According to r²SCAN, alpha-cristobalite SiO2 [P41212] has an atomic volume of 14.3 Å³/atom. When it is measured, the volume is 14.35 Å³/atom (diffraction).

At the WC level, orthorhombic KNa2P [Pmmn, no. 59] shows a calculated minimum vertical band gap of 0.304 eV.